DFT results

Formula & Symmetry & System & measured & Theory & Remark & Calculated E$_{gap}$ [eV] \\
\hline
IrPtNi$_3$Al$_5$ & P4mm & -1.2% biaxial strain in the (001) plane & - & BLYP & - & 0.00 \\
CO$_2$ & P4$_2$/mnm & at 1.5 GPa & - & PBEsol+D3(BJ) & - & 6.48 \\
Hf$_4$VSSe$_9$ & P3m1 & on the lattice of Hf4ZrSSe9 & - & sX-LDA & - & 0.00 \\
Ba2Lu2O5 & Ima2 & +1.5% biaxial strain in the (100) plane, other dimensions held & - & DFT (r2SCAN) & - & 2.69 \\
LaSb & Pm$\bar{3}$m & on the lattice of LaAs & unstrained LaSb (NaCl type, Fm-3m): band gap 0 eV (a metal, no gap) & hybrid DFT (HSE06) & - & 0.00 \\
MgZnSn & P6$_3$/mmc & - & - & r²SCAN+SOC & - & 0.00 \\
ScSiS$_3$ & R$\bar{3}$ & on the lattice of ScSiSe3 & - & CAM-B3LYP & - & 5.05 \\
PbO$_2$ & Pnma & +1.5% biaxial strain in the (010) plane & unstrained PbO2 (β, P42/mnm): optical gap 1.7 eV & TASK & doubtful: the gap is so narrow that the bands may be crossed or inverted & 0.12 \\
Ag$_2$PbSnO$_4$ & P$\bar{6}$m2 & at 9 GPa & - & DFT (r2SCAN) & doubtful & 0.15 \\
C$_3$Si & Pmma & +4.5% biaxial strain in the (001) plane & - & r²SCAN-L & - & 0.95 \\
MgZn4O5 & Immm & -1% biaxial strain in the (001) plane & Mg0.2Zn0.8O (wurtzite, P63mc): band gap 3.58 eV (film, 300 K, UV-Vis transmittance and reflectance) & DFT (r2SCAN) & - & 1.97 \\
Sc$_2$Ru$_4$GaZn & P4/mmm & - & - & vdW-DF2 & - & 0.00 \\
Pd$_3$Ni$_3$Ag$_2$AuIn$_6$ & R3 & - & - & DFT (PBEsol) & - & 0.00 \\
Y$_4$PdNi$_2$Zn & R$\bar{3}$m & - & - & DFT (PBEsol) & - & 0.00 \\
CuMn2InTe4 & I-42m & - & - & r²SCANh & - & 1.88 \\
GaAl$_3$P$_2$Sb$_2$ & Cm & +1% biaxial strain in the (001) plane & - & DFT (r2SCAN) & - & 0.65 \\
In$_2$Ga$_3$AlAs$_6$ & C222 & +3% biaxial strain in the (001) plane, other dimensions held & - & vdW-DF-cx & - & 0.00 \\
Sr$_2$Ti$_3$O$_8$ & C2/m & - & - & TPSS & - & 2.88 \\
Zr4SnC2Sb & P-6m2 & - & - & hybrid DFT (HSE06) & - & 0.00 \\
RbGaHf$_2$O$_6$ & P4/mmm & at 2.5 GPa & - & HSE06@PBE & - & 3.35 \\
RbIn$_3$I$_4$ & Cmmm & - & - & DSH & - & 2.63 \\
Cu1 Ge2 Pd1 Sr1 & I-4m2 & - & - & LAK & - & 0.00 \\
LaLuV$_2$O$_8$ & I$\bar{4}$m2 & -1.6% biaxial strain in the (100) plane & - & hybrid DFT (HSE06) & - & 4.47 \\
MgSbTe$_2$Cl & C2/m & - & - & GW (G0W0@r²SCAN) & - & 2.15 \\